Simulation summary

1. MgIn2N2 (R-3m): HSE06 calculated minimum direct energy gap 1.14 eV, calculated band gap including spin-orbit coupling 1.08 eV, ρ 6.47 g/cc, energy relative to the most stable decomposition products 77 meV per atom
2. TiO2-II (Pbcn): HSE06 calculated minimum direct energy gap 4.25 eV [measured: TiO2 (anatase, I41/amd): smallest direct gap 3.98 eV (experiment quoted from earlier work)]
3. orthorhombic Nd$_{2}$O$_{4}$Sr (Pnma, No. 62): HSE06 (remark: 4f levels left out) calculated minimum direct energy gap 4.76 eV, calculated band gap including spin-orbit coupling 4.73 eV
4. rhombohedral zinc fluosilicate (R$\bar{3}$, No. 148): r2SCAN+rVV10 calculated minimum direct energy gap 7.04 eV
5. pyrochlore calcium pyroniobate: HSE06 calculated minimum direct energy gap 2.93 eV, calculated band gap including spin-orbit coupling 2.92 eV [measured: Ca2Nb2O7 (phase not stated): band gap 4.3 eV (powder)]
6. tetragonal strontium molybdate(VI): HSE06 calculated minimum direct energy gap 5.23 eV
7. orthorhombic S$_{4}$SiSrZn (Ama2, No. 40): HSE06 calculated minimum direct energy gap 4.10 eV, calculated band gap including spin-orbit coupling 4.10 eV, ρ 3.15 g/cc, energy relative to the most stable decomposition products -10 meV per atom
8. monoclinic MoO$_{4}$Sc (C2/m, No. 12): HSE06 calculated minimum direct energy gap 1.99 eV
9. hexagonal BaNb$_{4}$O$_{11}$ (P6$_{3}$22, No. 182): HSE06 calculated minimum direct energy gap 4.36 eV, calculated band gap including spin-orbit coupling 4.12 eV, ρ 5.33 g/cc, energy relative to the most stable decomposition products 30 meV per atom
10. monoclinic chromic bromide: HSE06 calculated minimum direct energy gap 3.04 eV [measured: CrBr3 (R-3): optical gap 1.48 eV (1.6 K, photoluminescence)]
11. BaO3 (Aea2): HSE06 calculated minimum direct energy gap 4.60 eV
12. cubic KNa$_{2}$Sb (Fm$\bar{3}$m, No. 225): HSE06 calculated minimum direct energy gap 1.41 eV, calculated band gap including spin-orbit coupling 1.22 eV [measured: band gap 1.0 eV (cubic, AlCu2Mn type, p-type)]
13. rhombohedral O$_{3}$RaTi (R3m, No. 160): HSE06 calculated minimum direct energy gap 4.91 eV, calculated band gap including spin-orbit coupling 4.53 eV, ρ 7.74 g/cc, energy relative to the most stable decomposition products 11 meV per atom
14. cubic Ba$_{2}$LuO$_{6}$Sb (Fm$\bar{3}$m, No. 225): HSE06 calculated minimum direct energy gap 5.41 eV, calculated band gap including spin-orbit coupling 5.41 eV
15. dehydroxylated pyrophyllite (Al2Si4O11) (P-1): HSE06 calculated minimum direct energy gap 6.13 eV
16. orthorhombic AsHoMoNa$_{2}$O$_{8}$ (Ibca, No. 73): HSE06 (remark: 4f levels left out) calculated minimum direct energy gap 5.79 eV, calculated band gap including spin-orbit coupling 5.78 eV